Simulation summary

BeCd3S2Te2 (R3m, #160) was studied in PET-OMat-S (machine-learned potential), where its polycrystalline shear modulus in the Voigt-Reuss-Hill approximation equals 17.67 GPa, its polycrystalline Young's modulus (Hill) equals 47.00 GPa, its C11 equals 70.44 GPa, its C12 equals 30.79 GPa, its C13 equals 30.59 GPa and its C33 equals 92.57 GPa. Within SevenNet-l3i5 (machine-learned potential), AlRuGa (Pmmm) is found to have an E_form of -0.50 eV per atom. CsK2Cu3As2 (R-3m, #166) was studied in PBEsol, where its cell volume per atom equals 25.0 Å3/atom. MgAg2SnS4 (I-4, #82) was studied in PBEsol, where its electron effective mass equals 0.14 m0. Within BEEF-vdW, Rb2LiBi (Cmcm) is found to have a cell volume per atom of 43.9 Å3/atom. Within MACE-MPA-0 (machine-learned potential), Zn2VO4 (C2/m) is found to have a lowest optical-branch frequency at the BZ center (negative for an imaginary mode) of 67.26 cm-1. Within PBEsol, Zr2NbCo2 (Immm, #71) (+1.2% equibiaxial strain in (001)) is found to have a mean density of states in a window of roughly ±0.2 eV centred on E_F of 0.883 states/eV per atom, a ΔE vs. the undeformed cell of 4.048 meV per atom and a ⟨σ_∥⟩ (tension positive) of 3.320 GPa. Within LDA, Ni4Sn5Ge3 (P-43m, #215) is found to have an alloy formation enthalpy from the Fm-3m parent compounds NiSn2 and NiGe2 of 41.13 meV per atom. magnesium sulphide (F-43m, #216) was studied in AM05, where its cell volume per atom equals 22.7 Å3/atom. In experiments on MgS (Fm-3m), the volume is 17.61 Å³/atom (diffraction). Within PBEsol, BaSrLa2Pt8 (Immm, #71) is found to have a cell volume per atom of 23.3 Å3/atom. Within MACE-MPA-0 (machine-learned potential), TiNbRu4Rh2Al4 (C2/m, #12) is found to have a cell volume per atom of 14.2 Å3/atom. MgTiRuIr (F-43m, #216) (+2% equibiaxial strain in (111)) was studied in r2SCAN, where its mean density of states in a window of roughly ±0.2 eV centred on E_F equals 0.659 states/eV per atom, its mean Fermi speed equals 4.658 10⁵ m/s, its ΔE vs. the undeformed cell equals 11.56 meV per atom and its ⟨σ_∥⟩ (tension positive) equals 6.255 GPa. CuGe2Sb3 (Imm2, #44) was studied in PET-MAD-S 1.6 (machine-learned potential) (remark: without LO-TO splitting), where its highest Γ-point phonon frequency equals 218 cm-1. In2Ga2S3Te (P3m1, #156) was studied in r2SCAN+D3(BJ), where its calculated band gap equals 0.76 eV. In2Al2N3P (Cm, #8) was studied in r2SCAN, where its a-axis length equals 12.72 Å, its b lattice parameter equals 3.507 Å, its cell length c equals 6.038 Å, its density equals 4.901 g/cm^3, its average nearest-neighbor distance ⟨d_NN⟩ equals 2.019 Å and its ∠(a, c) of the conventional cell equals 116.2 °. Within PBEsol, BaSrBiF (P4/nmm, #129) is found to have a lowest optical-branch frequency at the BZ center (negative for an imaginary mode) of 32.60 cm-1.